According to PBEsol, CdNi2O4 [#227] (spin-restricted) (remark: doubtful) has a density of states within about 0.4 eV of the Fermi level of 0.792 states/eV per atom.
According to r²SCAN+D3(BJ), Sb2S3 [C2/m] (+3% biaxial strain in the (001) plane, other dimensions held) has an energy relative to the unstrained cell of 10.55 meV/atom and a mean in-plane stress, positive in tension of 2.027 GPa.
According to PBEsol, KBiTi2O6 [Pmm2] has a calculated band gap of 2.6 eV. In the lab, K0.5Bi0.5TiO3 (alloy, P4mm) shows an optical gap of 3.01 eV (ceramic, direct-gap Tauc plot, UV-visible Tauc plot).
According to r²SCAN, Ru5GeSi4 [#166] (sheared by +2.4% between the [1-100] and [11-20] axes) has a calculated band gap of 0.0 eV.
According to vdW-DF-C09, WMoO6 [#26] ((001)-plane biaxial strain: +0.5%) has a mean electron mass of 0.83 m_e.
At the PBE level, LaYAl2O6 [#121] ((001)-plane biaxial strain: +3%) shows a mean electron mass of 0.72 m_e.
According to TPSS, TaNbS4 [P-6m2] (+2.4% biaxial strain in the (0001) plane, other dimensions held) has a density of states within about 0.2 eV of the Fermi level of 0.909 states/eV per atom.
At the r²SCAN0+D4 level, cubic Ag2O [Pn-3m] (+2.4% shear strain between [001] and [110]) (remark: doubtful: the step to a band edge, which was taken from another method's bands, may not hold here) shows a calculated smallest direct gap of 2.109 eV. When unstrained Ag2O (Pn-3m) is measured, the band gap is 1.4 eV (direct, approximate).
According to revPBE, wurtzite CuCl (+1.6% uniaxial deformation along [1-100]) has a volume of 22 Å³/atom. In the lab, unstrained CuCl (P63mc) shows a volume of 21.25 Å³/atom (diffraction).
According to LDA, Hf2Zr3O10 [#166] (external pressure of 6 GPa) has a volume of 10 Å³/atom.
At the PET-OMat-S (machine-learned potential) level, ZnPbS2 [#166] shows a volume of 21 Å³/atom.
According to WC, Ni3Si [#221] (+2% biaxial strain parallel to (001), zero out-of-plane strain) has a calculated band gap of 0.0 eV. As measured, unstrained Ni3Si (Pm-3m) has a band gap of 0 eV (metallic, no gap).